rev-vdW-DF2 run on AuFeFBr3 (space group P1) finished: magnetic moment = 0.00 μB per atom
DFT (PBEsol) run on β-NiZn (space group Pm-3m) finished: density of states within about 0.2 eV of the Fermi level = 0.583 states/eV per atom, mean Fermi velocity = 4.746 10⁵ m/s
DFT (PBEsol) run on Ag6Pd2Sn3Sb (space group Pmm2) finished: density = 8.734 g/cm³, mean distance to the nearest neighbour = 2.775 Å, lattice constant a = 4.621 Å, lattice constant b = 5.603 Å, lattice constant c = 9.824 Å, mean distance from the Ag site to its 10 nearest neighbours = 2.822 Å
hybrid DFT (HSE06) run on MgAl (space group C2/m), on the lattice of MgGa finished: calculated band gap = 0.00 eV; vs observed: unstrained MgAl (phase not stated): band gap 0 eV (metallic, no gap)
DFT (r2SCAN) run on LaScO3 (lanthanum scandate) (space group P3m1) finished: hole mass (harmonic mean over directions) = 1.984 m_e
DFT (r2SCAN) run on NiCu9 (space group Cm), -2% uniaxial strain along [001] finished: longest distance from Cu to its first shell of neighbours = 2.598 Å, mean transverse strain = 0.789 %
DFT (PBEsol) run on SrPtSn2Ge (space group I4mm), on the lattice of SrNiSn2Ge finished: density of states within about 0.2 eV of the Fermi level = 0.257 states/eV per atom, shear modulus (Hill average) = 35.05 GPa, Young's modulus (Hill average) = 94.69 GPa, elastic constant C11 = 150.7 GPa, elastic constant C12 = 69.19 GPa, elastic constant C13 = 90.61 GPa
PBEsol+D3(BJ) run on Sb2SeS2, sheet, +1.5% biaxial strain in its plane finished: electron effective mass = 0.22 electron masses
DFT (r2SCAN) run on MgAuZn2Ge (space group I4mm) (remark: without LO-TO splitting) finished: highest zone-center phonon = 240 cm⁻¹
hybrid DFT (HSE06) run on SnCd3SeTe3 (space group Amm2), +3% shear strain between [100] and [010] finished: mean distance to the nearest neighbour = 2.810 Å, shortest distance from Cd to its first shell of neighbours = 2.695 Å, longest distance from Cd to its first shell of neighbours = 2.987 Å
PBEsol+SOC run on C15 ScCo2 finished: magnetic moment = 0.43 μB per atom
rigid-ion Morse (force field) run on SrO (space group P63/mmc), +2% biaxial strain in the (11-20) plane finished: volume = 17.6 Å³ per atom; vs observed: unstrained SrO (Fm-3m): volume 14.99 Å³/atom (diffraction)
r2SCAN+D3(BJ) run on GaSF (space group P3m1), at 0.5 GPa finished: hole mass (harmonic mean over directions) = 1.809 m_e
PET-OMat-S (machine-learned potential) run on Ti2MoN3 (space group Immm), at 6 GPa finished: volume = 9.6 Å³ per atom
PET-OMAD-S (machine-learned potential) run on In5AlN3As3 (space group P3m1) finished: shear modulus (Hill average) = 26.70 GPa, Young's modulus (Hill average) = 72.02 GPa, elastic constant C11 = 115.1 GPa, elastic constant C12 = 59.22 GPa, elastic constant C13 = 55.09 GPa, elastic constant C33 = 148.8 GPa
hybrid DFT (HSE06) run on Sc4In3N7 (space group I4mm) finished: calculated band gap = 1.29 eV